When ordered Hf0.5Zr0.5SeTe [C2/m] is calculated with r2SCAN+D3(BJ), the volume is 27.9 Å³ per atom.
Experimentally, PtTe (P63/mmc) has a volume of 19.93 Å³/atom (diffraction). We ran PBEsol on PtTe [P42/mmc] and found that its volume is 26.2 Å³ per atom.
When ordered CuCNSe0.75S0.25 [R3m] is calculated with r2SCAN, the volume is 18.9 Å³ per atom.
We ran BEEF-vdW on Hf3PdNiCuAl3 [P-6] and found that its volume is 16.6 Å³ per atom.
We ran r2SCAN on ordered In0.5Ga0.5AlBSb3 [P1] and found that its volume is 26.1 Å³ per atom.
When La12PdAuIn4 [P-62m] is calculated with HSE06, the volume is 32.4 Å³ per atom.
We ran PBEsol on La3SeO3 [R-3] and found that its volume is 21.2 Å³ per atom.
When Sr4Rh2Au2CN [I4/mmm] is calculated with GAM, the volume is 24.0 Å³ per atom.
When SrScCuTe3 [Cmcm] is calculated with HSE06, the volume is 27.9 Å³ per atom.
When ordered AlP0.25As0.25Sb0.5 [Amm2] is calculated with PBEsol, the volume is 25.3 Å³ per atom.
When Sr4Mg2BiP3 [Cm] is calculated with PBEsol, the volume is 28.3 Å³ per atom.
When K2Li2TiS4 [P1] is calculated with MACE-MPA-0+D3(BJ) (machine-learned potential), the volume is 23.0 Å³ per atom.
When KMgSbBr6 [P312] is calculated with SCAN, the volume is 34.2 Å³ per atom.
We ran PET-MAD-S 1.6 (machine-learned potential) on K2AgAuS2 [C2/m] and found that its volume is 27.0 Å³ per atom.
When KAgC2 [P4/mmm] is calculated with PET-OMat-S (machine-learned potential), the volume is 25.2 Å³ per atom.
We ran MACE-MPA-0 (machine-learned potential) on ZrNbTa2Si2 [P4mm] and found that its volume is 17.5 Å³ per atom.